Simulation summary

[r²SCAN] Li5Ti3O8 (R-3m): heat of formation = -2.85 eV per atom
[a hybrid's calculation of manganese's light (HSE06 ΔSCF on r2SCAN+U's structure, scaled to measurement)] CaPtO3 (Cmcm): Mn²⁺ emission energy = 2.175 eV